[r²SCAN] MgZn7O8 [P3m1]: aa component of the lattice thermal conductivity tensor at 300 K (BTE with r2SCAN force constants) = 27.34 W/(m·K), component of the lattice thermal conductivity tensor along b at 300 K (DFT-r2SCAN, BTE) = 27.34 W/(m·K), c-axis lattice thermal conductivity at 300 K from the Boltzmann transport equation with r2SCAN = 32.36 W/(m·K), phonon mean-free-path at a normalised accumulated thermal conductivity of 0.5 at 300 K (Peierls–Boltzmann equation, r²SCAN) = 152.1 nm, isotopically pure average lattice thermal conductivity at 300 K (r2SCAN, BTE) = 31.38 W/(m·K), four-phonon contribution to the total scattering rate of heat-carrying phonons at 300 K (BTE, r2SCAN) = 9.5 %
[r²SCAN] Zn2SeS [P-4m2, no. 115]: aa component of the lattice thermal conductivity tensor at 300 K (BTE with r2SCAN force constants) = 19.87 W/(m·K), component of the lattice thermal conductivity tensor along b at 300 K (DFT-r2SCAN, BTE) = 19.87 W/(m·K), c-axis lattice thermal conductivity at 300 K from the Boltzmann transport equation with r2SCAN = 17.58 W/(m·K), phonon mean-free-path at a normalised accumulated thermal conductivity of 0.5 at 300 K (Peierls–Boltzmann equation, r²SCAN) = 288.1 nm, isotopically pure average lattice thermal conductivity at 300 K (r2SCAN, BTE) = 20.08 W/(m·K), four-phonon contribution to the total scattering rate of heat-carrying phonons at 300 K (BTE, r2SCAN) = 14.0 %
[r²SCAN] Li2ZnSiTe4 [I-42m, no. 121]: aa component of the lattice thermal conductivity tensor at 300 K (BTE with r2SCAN force constants) = 6.96 W/(m·K), component of the lattice thermal conductivity tensor along b at 300 K (DFT-r2SCAN, BTE) = 6.96 W/(m·K), c-axis lattice thermal conductivity at 300 K from the Boltzmann transport equation with r2SCAN = 3.28 W/(m·K), phonon mean-free-path at a normalised accumulated thermal conductivity of 0.5 at 300 K (Peierls–Boltzmann equation, r²SCAN) = 55.3 nm, isotopically pure average lattice thermal conductivity at 300 K (r2SCAN, BTE) = 5.95 W/(m·K), four-phonon contribution to the total scattering rate of heat-carrying phonons at 300 K (BTE, r2SCAN) = 15.4 %
[r2SCAN+rVV10] Sc2S3 [R-3, no. 148]: aa component of the lattice thermal conductivity tensor at 300 K (BTE with r2SCAN force constants) = 5.54 W/(m·K), component of the lattice thermal conductivity tensor along b at 300 K (DFT-r2SCAN, BTE) = 5.54 W/(m·K), c-axis lattice thermal conductivity at 300 K from the Boltzmann transport equation with r2SCAN = 5.00 W/(m·K), phonon mean-free-path at a normalised accumulated thermal conductivity of 0.5 at 300 K (Peierls–Boltzmann equation, r²SCAN) = 68.6 nm, isotopically pure average lattice thermal conductivity at 300 K (r2SCAN, BTE) = 5.37 W/(m·K), four-phonon contribution to the total scattering rate of heat-carrying phonons at 300 K (BTE, r2SCAN) = 5.2 %
[r2SCAN+rVV10] RbK2Au3P2 [R-3m, no. 166]: aa component of the lattice thermal conductivity tensor at 300 K (BTE with r2SCAN force constants) = 0.76 W/(m·K), component of the lattice thermal conductivity tensor along b at 300 K (DFT-r2SCAN, BTE) = 0.76 W/(m·K), c-axis lattice thermal conductivity at 300 K from the Boltzmann transport equation with r2SCAN = 0.78 W/(m·K), phonon mean-free-path at a normalised accumulated thermal conductivity of 0.5 at 300 K (Peierls–Boltzmann equation, r²SCAN) = 13.9 nm, isotopically pure average lattice thermal conductivity at 300 K (r2SCAN, BTE) = 0.77 W/(m·K), four-phonon contribution to the total scattering rate of heat-carrying phonons at 300 K (BTE, r2SCAN) = 18.4 %
[r2SCAN+rVV10] ZnSc2Se4 [Fd-3m]: aa component of the lattice thermal conductivity tensor at 300 K (BTE with r2SCAN force constants) = 6.84 W/(m·K), component of the lattice thermal conductivity tensor along b at 300 K (DFT-r2SCAN, BTE) = 6.84 W/(m·K), c-axis lattice thermal conductivity at 300 K from the Boltzmann transport equation with r2SCAN = 6.84 W/(m·K), phonon mean-free-path at a normalised accumulated thermal conductivity of 0.5 at 300 K (Peierls–Boltzmann equation, r²SCAN) = 99.7 nm, isotopically pure average lattice thermal conductivity at 300 K (r2SCAN, BTE) = 6.97 W/(m·K), four-phonon contribution to the total scattering rate of heat-carrying phonons at 300 K (BTE, r2SCAN) = 7.5 %
[r²SCAN] Li2EuGeSe4 [I-42m] (remark: without scattering by spins): aa component of the lattice thermal conductivity tensor at 300 K (BTE with r2SCAN force constants) = 1.94 W/(m·K), component of the lattice thermal conductivity tensor along b at 300 K (DFT-r2SCAN, BTE) = 1.94 W/(m·K), c-axis lattice thermal conductivity at 300 K from the Boltzmann transport equation with r2SCAN = 1.51 W/(m·K), isotopically pure average lattice thermal conductivity at 300 K (r2SCAN, BTE) = 1.84 W/(m·K), lattice contribution to the thermal conductivity at 300 K, maximized over direction (Boltzmann equation, r2SCAN functional) = 1.94 W/(m·K)
[r2SCAN+rVV10] Y2SnTe [P4/mmm, no. 123] (remark: without scattering by electrons; metallic, and in good metals electrons carry most of the heat; the lattice part leaves out scattering by electrons, so may be too high): aa component of the lattice thermal conductivity tensor at 300 K (BTE with r2SCAN force constants) = 26.78 W/(m·K), component of the lattice thermal conductivity tensor along b at 300 K (DFT-r2SCAN, BTE) = 26.78 W/(m·K), c-axis lattice thermal conductivity at 300 K from the Boltzmann transport equation with r2SCAN = 28.51 W/(m·K), isotopically pure average lattice thermal conductivity at 300 K (r2SCAN, BTE) = 28.97 W/(m·K), lattice contribution to the thermal conductivity at 300 K, maximized over direction (Boltzmann equation, r2SCAN functional) = 28.51 W/(m·K)
[r2SCAN+rVV10] Y4Te2SeS4 [C2/m, no. 12]: aa component of the lattice thermal conductivity tensor at 300 K (BTE with r2SCAN force constants) = 3.13 W/(m·K), component of the lattice thermal conductivity tensor along b at 300 K (DFT-r2SCAN, BTE) = 2.68 W/(m·K), c-axis lattice thermal conductivity at 300 K from the Boltzmann transport equation with r2SCAN = 3.17 W/(m·K), phonon mean-free-path at a normalised accumulated thermal conductivity of 0.5 at 300 K (Peierls–Boltzmann equation, r²SCAN) = 24.5 nm, isotopically pure average lattice thermal conductivity at 300 K (r2SCAN, BTE) = 3.02 W/(m·K), four-phonon contribution to the total scattering rate of heat-carrying phonons at 300 K (BTE, r2SCAN) = 12.2 %
[r2SCAN+rVV10] Ga4GeSb2Te [I-42m, no. 121]: aa component of the lattice thermal conductivity tensor at 300 K (BTE with r2SCAN force constants) = 14.02 W/(m·K), component of the lattice thermal conductivity tensor along b at 300 K (DFT-r2SCAN, BTE) = 14.02 W/(m·K), c-axis lattice thermal conductivity at 300 K from the Boltzmann transport equation with r2SCAN = 12.33 W/(m·K), phonon mean-free-path at a normalised accumulated thermal conductivity of 0.5 at 300 K (Peierls–Boltzmann equation, r²SCAN) = 125.4 nm, isotopically pure average lattice thermal conductivity at 300 K (r2SCAN, BTE) = 13.75 W/(m·K), Γ_4ph/Γ_total of heat-carrying phonons (r2SCAN+vdW, 300 K) = 11.4 %
[r²SCAN] MgCr2Se4 [Fd-3m] (remark: without scattering by spins): aa component of the lattice thermal conductivity tensor at 300 K (BTE with r2SCAN force constants) = 13.01 W/(m·K), component of the lattice thermal conductivity tensor along b at 300 K (DFT-r2SCAN, BTE) = 13.01 W/(m·K), c-axis lattice thermal conductivity at 300 K from the Boltzmann transport equation with r2SCAN = 13.01 W/(m·K), isotopically pure average lattice thermal conductivity at 300 K (r2SCAN, BTE) = 13.48 W/(m·K), lattice contribution to the thermal conductivity at 300 K, maximized over direction (Boltzmann equation, r2SCAN functional) = 13.01 W/(m·K)
[r2SCAN+rVV10] Mg2ZnSeS2 [Cmc21]: aa component of the lattice thermal conductivity tensor at 300 K (BTE with r2SCAN force constants) = 10.15 W/(m·K), component of the lattice thermal conductivity tensor along b at 300 K (DFT-r2SCAN, BTE) = 10.66 W/(m·K), c-axis lattice thermal conductivity at 300 K from the Boltzmann transport equation with r2SCAN = 12.52 W/(m·K), phonon mean-free-path at a normalised accumulated thermal conductivity of 0.5 at 300 K (Peierls–Boltzmann equation, r²SCAN) = 118.5 nm, isotopically pure average lattice thermal conductivity at 300 K (r2SCAN, BTE) = 11.50 W/(m·K), four-phonon contribution to the total scattering rate of heat-carrying phonons at 300 K (BTE, r2SCAN) = 9.6 %
[r²SCAN] SrZnB2O5 [C2, no. 5]: aa component of the lattice thermal conductivity tensor at 300 K (BTE with r2SCAN force constants) = 4.16 W/(m·K), component of the lattice thermal conductivity tensor along b at 300 K (DFT-r2SCAN, BTE) = 2.64 W/(m·K), c-axis lattice thermal conductivity at 300 K from the Boltzmann transport equation with r2SCAN = 2.20 W/(m·K), phonon mean-free-path at a normalised accumulated thermal conductivity of 0.5 at 300 K (Peierls–Boltzmann equation, r²SCAN) = 22.5 nm, isotopically pure average lattice thermal conductivity at 300 K (r2SCAN, BTE) = 3.01 W/(m·K), four-phonon contribution to the total scattering rate of heat-carrying phonons at 300 K (BTE, r2SCAN) = 17.7 %
[r²SCAN] skutterudite Sn3Ir2S3: aa component of the lattice thermal conductivity tensor at 300 K (BTE with r2SCAN force constants) = 9.34 W/(m·K), component of the lattice thermal conductivity tensor along b at 300 K (DFT-r2SCAN, BTE) = 9.34 W/(m·K), c-axis lattice thermal conductivity at 300 K from the Boltzmann transport equation with r2SCAN = 10.95 W/(m·K), phonon mean-free-path at a normalised accumulated thermal conductivity of 0.5 at 300 K (Peierls–Boltzmann equation, r²SCAN) = 206.5 nm, isotopically pure average lattice thermal conductivity at 300 K (r2SCAN, BTE) = 10.00 W/(m·K), four-phonon contribution to the total scattering rate of heat-carrying phonons at 300 K (BTE, r2SCAN) = 3.0 %
[r²SCAN] Cu2SiSe2S [Cmc2_1, no. 36]: aa component of the lattice thermal conductivity tensor at 300 K (BTE with r2SCAN force constants) = 3.99 W/(m·K), component of the lattice thermal conductivity tensor along b at 300 K (DFT-r2SCAN, BTE) = 3.99 W/(m·K), c-axis lattice thermal conductivity at 300 K from the Boltzmann transport equation with r2SCAN = 4.71 W/(m·K), phonon mean-free-path at a normalised accumulated thermal conductivity of 0.5 at 300 K (Peierls–Boltzmann equation, r²SCAN) = 198.4 nm, isotopically pure average lattice thermal conductivity at 300 K (r2SCAN, BTE) = 4.27 W/(m·K), four-phonon contribution to the total scattering rate of heat-carrying phonons at 300 K (r2SCAN) = 13.09 %
[r2SCAN+rVV10] Sn2SeS [Pmc2_1, no. 26]: aa component of the lattice thermal conductivity tensor at 300 K (BTE with r2SCAN force constants) = 3.13 W/(m·K), component of the lattice thermal conductivity tensor along b at 300 K (DFT-r2SCAN, BTE) = 1.29 W/(m·K), c-axis lattice thermal conductivity at 300 K from the Boltzmann transport equation with r2SCAN = 1.15 W/(m·K), phonon mean-free-path at a normalised accumulated thermal conductivity of 0.5 at 300 K (Peierls–Boltzmann equation, r²SCAN) = 14.5 nm, isotopically pure average lattice thermal conductivity at 300 K (r2SCAN, BTE) = 1.89 W/(m·K), four-phonon contribution to the total scattering rate of heat-carrying phonons at 300 K (BTE, r2SCAN) = 12.0 %
[r²SCAN] SrPrAl3O7 [Cmm2, no. 35]: aa component of the lattice thermal conductivity tensor at 300 K (BTE with r2SCAN force constants) = 3.51 W/(m·K), component of the lattice thermal conductivity tensor along b at 300 K (DFT-r2SCAN, BTE) = 2.75 W/(m·K), c-axis lattice thermal conductivity at 300 K from the Boltzmann transport equation with r2SCAN = 3.02 W/(m·K), phonon mean-free-path at a normalised accumulated thermal conductivity of 0.5 at 300 K (Peierls–Boltzmann equation, r²SCAN) = 31.1 nm, isotopically pure average lattice thermal conductivity at 300 K (r2SCAN, BTE) = 3.09 W/(m·K), four-phonon contribution to the total scattering rate of heat-carrying phonons at 300 K (BTE, r2SCAN) = 18.6 %
[r²SCAN] Tl2O3 [R-3c, no. 167] (remark: without scattering by electrons): aa component of the lattice thermal conductivity tensor at 300 K (BTE with r2SCAN force constants) = 7.02 W/(m·K), component of the lattice thermal conductivity tensor along b at 300 K (DFT-r2SCAN, BTE) = 7.02 W/(m·K), c-axis lattice thermal conductivity at 300 K from the Boltzmann transport equation with r2SCAN = 6.08 W/(m·K), isotopically pure average lattice thermal conductivity at 300 K (r2SCAN, BTE) = 6.72 W/(m·K), lattice contribution to the thermal conductivity at 300 K, maximized over direction (Boltzmann equation, r2SCAN functional) = 7.02 W/(m·K)
[r2SCAN+rVV10] BiGaO3 [Pcca, no. 54]: aa component of the lattice thermal conductivity tensor at 300 K (BTE with r2SCAN force constants) = 3.74 W/(m·K), component of the lattice thermal conductivity tensor along b at 300 K (DFT-r2SCAN, BTE) = 3.25 W/(m·K), c-axis lattice thermal conductivity at 300 K from the Boltzmann transport equation with r2SCAN = 1.91 W/(m·K), phonon mean-free-path at a normalised accumulated thermal conductivity of 0.5 at 300 K (Peierls–Boltzmann equation, r²SCAN) = 11.9 nm, isotopically pure average lattice thermal conductivity at 300 K (r2SCAN, BTE) = 2.99 W/(m·K), four-phonon contribution to the total scattering rate of heat-carrying phonons at 300 K (BTE, r2SCAN) = 12.0 %
[r2SCAN+rVV10] BaMg5Sb4 [P-3m1, no. 164]: aa component of the lattice thermal conductivity tensor at 300 K (BTE with r2SCAN force constants) = 1.23 W/(m·K), component of the lattice thermal conductivity tensor along b at 300 K (DFT-r2SCAN, BTE) = 1.23 W/(m·K), c-axis lattice thermal conductivity at 300 K from the Boltzmann transport equation with r2SCAN = 1.38 W/(m·K), phonon mean-free-path at a normalised accumulated thermal conductivity of 0.5 at 300 K (Peierls–Boltzmann equation, r²SCAN) = 7.4 nm, isotopically pure average lattice thermal conductivity at 300 K (r2SCAN, BTE) = 1.29 W/(m·K), four-phonon contribution to the total scattering rate of heat-carrying phonons at 300 K (BTE, r2SCAN) = 16.2 %
[r²SCAN] NaScSi2O6 pyroxene: aa component of the lattice thermal conductivity tensor at 300 K (BTE with r2SCAN force constants) = 4.09 W/(m·K), component of the lattice thermal conductivity tensor along b at 300 K (DFT-r2SCAN, BTE) = 3.86 W/(m·K), c-axis lattice thermal conductivity at 300 K from the Boltzmann transport equation with r2SCAN = 6.66 W/(m·K), phonon mean-free-path at a normalised accumulated thermal conductivity of 0.5 at 300 K (Peierls–Boltzmann equation, r²SCAN) = 11.8 nm, isotopically pure average lattice thermal conductivity at 300 K (r2SCAN, BTE) = 4.87 W/(m·K), four-phonon contribution to the total scattering rate of heat-carrying phonons at 300 K (BTE, r2SCAN) = 11.8 %
[r2SCAN+rVV10] Hg2GeSe4 [I-4]: aa component of the lattice thermal conductivity tensor at 300 K (BTE with r2SCAN force constants) = 1.20 W/(m·K), component of the lattice thermal conductivity tensor along b at 300 K (DFT-r2SCAN, BTE) = 1.20 W/(m·K), c-axis lattice thermal conductivity at 300 K from the Boltzmann transport equation with r2SCAN = 0.89 W/(m·K), phonon mean-free-path at a normalised accumulated thermal conductivity of 0.5 at 300 K (Peierls–Boltzmann equation, r²SCAN) = 65.3 nm, isotopically pure average lattice thermal conductivity at 300 K (r2SCAN, BTE) = 1.11 W/(m·K), four-phonon contribution to the total scattering rate of heat-carrying phonons at 300 K (BTE, r2SCAN) = 17.9 %
[r2SCAN+rVV10] MgCd3Se4 [P-43m, no. 215]: aa component of the lattice thermal conductivity tensor at 300 K (BTE with r2SCAN force constants) = 4.73 W/(m·K), component of the lattice thermal conductivity tensor along b at 300 K (DFT-r2SCAN, BTE) = 4.73 W/(m·K), c-axis lattice thermal conductivity at 300 K from the Boltzmann transport equation with r2SCAN = 4.73 W/(m·K), phonon mean-free-path at a normalised accumulated thermal conductivity of 0.5 at 300 K (Peierls–Boltzmann equation, r²SCAN) = 100.0 nm, isotopically pure average lattice thermal conductivity at 300 K (r2SCAN, BTE) = 4.80 W/(m·K), four-phonon contribution to the total scattering rate of heat-carrying phonons at 300 K (BTE, r2SCAN) = 25.3 %
[r²SCAN] K2PdC2 [P-3m1, no. 164]: aa component of the lattice thermal conductivity tensor at 300 K (BTE with r2SCAN force constants) = 2.09 W/(m·K), component of the lattice thermal conductivity tensor along b at 300 K (DFT-r2SCAN, BTE) = 2.09 W/(m·K), c-axis lattice thermal conductivity at 300 K from the Boltzmann transport equation with r2SCAN = 15.30 W/(m·K), phonon mean-free-path at a normalised accumulated thermal conductivity of 0.5 at 300 K (Peierls–Boltzmann equation, r²SCAN) = 23.5 nm, isotopically pure average lattice thermal conductivity at 300 K (r2SCAN, BTE) = 6.61 W/(m·K), four-phonon contribution to the total scattering rate of heat-carrying phonons at 300 K (BTE, r2SCAN) = 21.1 %
[r²SCAN] Li2CeAs2 [P-3m1, no. 164]: aa component of the lattice thermal conductivity tensor at 300 K (BTE with r2SCAN force constants) = 13.87 W/(m·K), component of the lattice thermal conductivity tensor along b at 300 K (DFT-r2SCAN, BTE) = 13.87 W/(m·K), c-axis lattice thermal conductivity at 300 K from the Boltzmann transport equation with r2SCAN = 7.04 W/(m·K), phonon mean-free-path at a normalised accumulated thermal conductivity of 0.5 at 300 K (Peierls–Boltzmann equation, r²SCAN) = 61.3 nm, isotopically pure average lattice thermal conductivity at 300 K (r2SCAN, BTE) = 11.66 W/(m·K), four-phonon contribution to the total scattering rate of heat-carrying phonons at 300 K (BTE, r2SCAN) = 10.1 %
[r²SCAN] ZnAs [Pbca, no. 61]: aa component of the lattice thermal conductivity tensor at 300 K (BTE with r2SCAN force constants) = 2.86 W/(m·K), component of the lattice thermal conductivity tensor along b at 300 K (DFT-r2SCAN, BTE) = 3.54 W/(m·K), c-axis lattice thermal conductivity at 300 K from the Boltzmann transport equation with r2SCAN = 3.47 W/(m·K), phonon mean-free-path at a normalised accumulated thermal conductivity of 0.5 at 300 K (Peierls–Boltzmann equation, r²SCAN) = 84.5 nm, isotopically pure average lattice thermal conductivity at 300 K (r2SCAN, BTE) = 3.31 W/(m·K), four-phonon contribution to the total scattering rate of heat-carrying phonons at 300 K (BTE, r2SCAN) = 8.6 % [measured: thermal conductivity 2 W/(m K) (295 K, total conductivity measured at 2-400 K)]
[r2SCAN+rVV10] Ga2SiTe [I-42d, no. 122]: aa component of the lattice thermal conductivity tensor at 300 K (BTE with r2SCAN force constants) = 12.75 W/(m·K), component of the lattice thermal conductivity tensor along b at 300 K (DFT-r2SCAN, BTE) = 12.75 W/(m·K), c-axis lattice thermal conductivity at 300 K from the Boltzmann transport equation with r2SCAN = 11.13 W/(m·K), phonon mean-free-path at a normalised accumulated thermal conductivity of 0.5 at 300 K (Peierls–Boltzmann equation, r²SCAN) = 164.6 nm, isotopically pure average lattice thermal conductivity at 300 K (r2SCAN, BTE) = 12.60 W/(m·K), Γ_4ph/Γ_total of heat-carrying phonons (r2SCAN+vdW, 300 K) = 10.3 %
[r²SCAN] BaCa2MgSi2O8 [P-3, no. 147]: aa component of the lattice thermal conductivity tensor at 300 K (BTE with r2SCAN force constants) = 3.19 W/(m·K), component of the lattice thermal conductivity tensor along b at 300 K (DFT-r2SCAN, BTE) = 3.19 W/(m·K), c-axis lattice thermal conductivity at 300 K from the Boltzmann transport equation with r2SCAN = 3.81 W/(m·K), phonon mean-free-path at a normalised accumulated thermal conductivity of 0.5 at 300 K (Peierls–Boltzmann equation, r²SCAN) = 12.2 nm, isotopically pure average lattice thermal conductivity at 300 K (r2SCAN, BTE) = 3.42 W/(m·K), four-phonon contribution to the total scattering rate of heat-carrying phonons at 300 K (BTE, r2SCAN) = 12.5 %
[r²SCAN] Ti5Al2CN2 [R-3m, no. 166] (remark: without scattering by electrons; metallic, and in good metals electrons carry most of the heat; the lattice part leaves out scattering by electrons, so may be too high): aa component of the lattice thermal conductivity tensor at 300 K (BTE with r2SCAN force constants) = 33.75 W/(m·K), component of the lattice thermal conductivity tensor along b at 300 K (DFT-r2SCAN, BTE) = 33.75 W/(m·K), c-axis lattice thermal conductivity at 300 K from the Boltzmann transport equation with r2SCAN = 13.56 W/(m·K), isotopically pure average lattice thermal conductivity at 300 K (r2SCAN, BTE) = 28.87 W/(m·K), lattice contribution to the thermal conductivity at 300 K, maximized over direction (Boltzmann equation, r2SCAN functional) = 33.75 W/(m·K)
[r²SCAN] defect chalcopyrite CdGa2Te4 [I-4]: aa component of the lattice thermal conductivity tensor at 300 K (BTE with r2SCAN force constants) = 3.37 W/(m·K), component of the lattice thermal conductivity tensor along b at 300 K (DFT-r2SCAN, BTE) = 3.37 W/(m·K), c-axis lattice thermal conductivity at 300 K from the Boltzmann transport equation with r2SCAN = 4.01 W/(m·K), phonon mean-free-path at a normalised accumulated thermal conductivity of 0.5 at 300 K (Peierls–Boltzmann equation, r²SCAN) = 91.0 nm, isotopically pure average lattice thermal conductivity at 300 K (r2SCAN, BTE) = 3.64 W/(m·K), four-phonon contribution to the total scattering rate of heat-carrying phonons at 300 K (BTE, r2SCAN) = 10.1 %
[r²SCAN] Cu2MgIn2S5 [Cm, no. 8]: aa component of the lattice thermal conductivity tensor at 300 K (BTE with r2SCAN force constants) = 5.11 W/(m·K), component of the lattice thermal conductivity tensor along b at 300 K (DFT-r2SCAN, BTE) = 6.24 W/(m·K), c-axis lattice thermal conductivity at 300 K from the Boltzmann transport equation with r2SCAN = 5.23 W/(m·K), phonon mean-free-path at a normalised accumulated thermal conductivity of 0.5 at 300 K (Peierls–Boltzmann equation, r²SCAN) = 145.7 nm, isotopically pure average lattice thermal conductivity at 300 K (r2SCAN, BTE) = 5.55 W/(m·K), four-phonon contribution to the total scattering rate of heat-carrying phonons at 300 K (BTE, r2SCAN) = 17.0 %
[r²SCAN] α-CaZn2(PO4)2: aa component of the lattice thermal conductivity tensor at 300 K (BTE with r2SCAN force constants) = 2.49 W/(m·K), component of the lattice thermal conductivity tensor along b at 300 K (DFT-r2SCAN, BTE) = 2.02 W/(m·K), c-axis lattice thermal conductivity at 300 K from the Boltzmann transport equation with r2SCAN = 2.17 W/(m·K), phonon mean-free-path at a normalised accumulated thermal conductivity of 0.5 at 300 K (Peierls–Boltzmann equation, r²SCAN) = 31.6 nm, isotopically pure average lattice thermal conductivity at 300 K (r2SCAN, BTE) = 2.16 W/(m·K), four-phonon contribution to the total scattering rate of heat-carrying phonons at 300 K (BTE, r2SCAN) = 19.4 %